{"compound": "Heusler UNi2In", "method": "DFT (r2SCAN)", "volume [Å³/atom]": 17}
{"compound": "Zr3GeO", "space_group": "Cmcm", "method": "DFT-PBEsol", "volume [Å³/atom]": 16}
{"compound": "Cr3NAs", "space_group": "I4/mcm", "method": "hybrid DFT (HSE06)", "remark": "doubtful", "volume [Å³/atom]": 12, "experiment": "volume 11.59 Å³/atom (diffraction)"}
{"compound": "Mg3PdAl3Ge2", "space_group": "P-62m", "method": "DFT (r2SCAN)", "volume [Å³/atom]": 18}